* CO2 (space group P42/mnm), at a pressure of 2 GPa: rev-vdW-DF2 volume 12 Å³ per atom [observed: CO2 (Pa-3) at ambient pressure: volume = 14.82 Å³/atom (150 K, diffraction)]
* InGa5N5As (space group P3m1): rev-vdW-DF2 density of states within about 0.4 eV of the Fermi level 0.122 states/eV per atom